Calculated properties

crystal, symmetry, system, functional, remark, result, measured
tetragonal Ru2Rh2Cu2AlGa, No. 99, -, GGA-PBEsol, -, formation energy -0.18 eV per atom, -
hexagonal ReSeTe, No. 186, -, rev-vdW-DF2, doubtful: it relaxed to a cell whose proportions differ from the given one's by over 8%, formation energy 0.09 eV per atom, -
cubic Au2MoO4, No. 227, -, DFT-LDA, -, direction-averaged hole mass mh (harmonic mean) 2.533 m_0, -
orthorhombic BaCu2GeS4, No. 23, -, HSE06 hybrid DFT, -, calculated minimum direct band gap 1.872 eV; direction-averaged hole mass mh (harmonic mean) 0.594 m_0, BaCu2GeS4 (P3121): band gap 2.49 eV (UV-vis diffuse reflectance)
monoclinic SnWO5, No. 5, -, M06-2X, -, calculated minimum direct band gap 7.168 eV, -
hexagonal SrP, No. 194, relaxed from the NiAs structure type, MS-PBEl, -, calculated band gap 0.00 eV, -
Ba4NiAgO8, Cmmm, -, r2SCAN meta-GGA, -, distance from Ba to its farthest first-shell neighbor 2.885 Å, -
tetragonal Li8Ag, No. 139, -, HSE12s, -, calculated band gap 0.00 eV, -
orthorhombic Ba4CoCuSi6, No. 42, -, r2SCAN meta-GGA, -, density of states within about 0.4 eV of the Fermi energy 0.459 states/eV per atom; spin polarization ratio near the Fermi energy -16.99 %; max. atomic spin moment ms 1.586 Bohr magnetons, -
B2 AgSc, Pm-3m, +1% biaxial strain in the (001) plane, DFT-LDA, -, density of states within about 0.2 eV of the Fermi energy 0.878 states/eV per atom; average Fermi velocity 4.268 10⁵ m/s; strain energy per atom 0.715 meV per atom; avg. in-plane stress (+ = tension) 0.824 GPa, -
tetragonal FeAlSn, No. 107, "under biaxial strain of +2.25% in the (001) plane, other dimensions fixed", GGA-PBEsol, doubtful, strain energy per atom 12.48 meV per atom, -
Hf3Mn2Ag, P4/mmm, at 5 GPa, GGA-PBEsol, -, cell volume per atom 16.0 Å^3/atom, -
orthorhombic Ag2InSbSe4, No. 67, -, SevenNet-0 (machine-learned potential), -, bulk modulus B0 55 GPa, -
orthorhombic YSc3InN5, No. 44, -, MACE-MPA-0 (machine-learned potential), -, lowest zone-center optical phonon frequency (negative if imaginary) 100.6 cm⁻¹, -
cubic Hf3Pb, No. 223, -, PET-OMat-S (machine-learned potential), -, arithmetic mean of the Voigt and Reuss shear moduli 19.35 GPa; isotropic Young's modulus in the Voigt–Reuss–Hill (VRH) scheme 54.40 GPa; C11 170.3 GPa; C12 59.48 GPa; C44 7.78 GPa; polycrystalline Poisson's ratio ν (Hill average) 0.406, -
tetragonal dipotassium tellurate (K2TeO4), No. 139, -, SevenNet-0 (machine-learned potential), -, arithmetic mean of the Voigt and Reuss shear moduli 39.44 GPa; isotropic Young's modulus in the Voigt–Reuss–Hill (VRH) scheme 97.87 GPa; C11 164.1 GPa; C12 19.77 GPa; C13 27.84 GPa; C33 99.06 GPa, -
orthorhombic Ir5Co, No. 38, UUDD spin arrangement, LDA (VWN), -, density of states within about 0.4 eV of the Fermi energy 1.310 states/eV per atom; max. atomic spin moment ms 0.820 Bohr magnetons, -
tetragonal CsV2S2O, No. 123, -, r2SCAN+D3(BJ)-ATM, -, formation energy -1.83 eV per atom, -
rhombohedral Pb4STe3, No. 166, +1.5% isotropic strain within the (0001) plane, GGA-PBEsol, -, strain energy per atom 2.785 meV per atom; avg. in-plane stress (+ = tension) 0.950 GPa, -
Ti2NiLi5, I4/mmm, -, GGA-PBEsol, -, cell volume per atom 14.8 Å^3/atom, -
monoclinic C16H28N2O2Hg, No. 5, -, HSE06+D3, -, density ρ 1.846 g cm⁻³; average nearest-neighbor distance 1.143 Å; cell parameter a 22.25 Å; unit cell dimension b 4.551 Å; cell length c 19.78 Å; angle between the a and c axes of the conventional cell 120.2 deg, -
rhombohedral Cd5Hg2S7, No. 160, lattice parameters set to Cd5Hg2Se7 values, HSE06 hybrid DFT, -, calculated minimum direct band gap 1.095 eV, -
tetragonal BaYSe2H, No. 123, -, CAM-B3LYP, -, cell volume per atom 26.8 Å^3/atom, -
WTe2, P-6m2, -1% biaxial strain in the (0001) plane, r2SCAN meta-GGA, -, effective mass of electrons 0.46 m_0, -
monoclinic BaZrTi2O7, No. 5, -, AM05, -, effective mass of electrons 1.99 m_0, -
hexagonal W2TiTe6, No. 187, -, r2SCAN+rVV10, -, cell volume per atom 27.3 Å^3/atom, -
tetragonal La2YAlO6, No. 87, -, N12, doubtful, direction-averaged hole mass mh (harmonic mean) 2.132 m_0, -
monoclinic Y2ScInN4, No. 5, -, HSE06 hybrid DFT, -, calculated band gap 1.85 eV, -
tetragonal BaCa2NP, No. 123, P = 6 GPa, OFR2, -, cell volume per atom 22.0 Å^3/atom, -
orthorhombic Ta11Cr, No. 65, P = 4 GPa, GGA-PBEsol, -, density of states within about 0.4 eV of the Fermi energy 1.229 states/eV per atom, -
tetragonal YCu2Si2, No. 139, P = 16 GPa, v2-sregTM, -, density of states within about 0.2 eV of the Fermi energy 0.217 states/eV per atom, -
trigonal TiMn2Se6, No. 164, -, DFT-LDA, -, calculated band gap 0.00 eV, -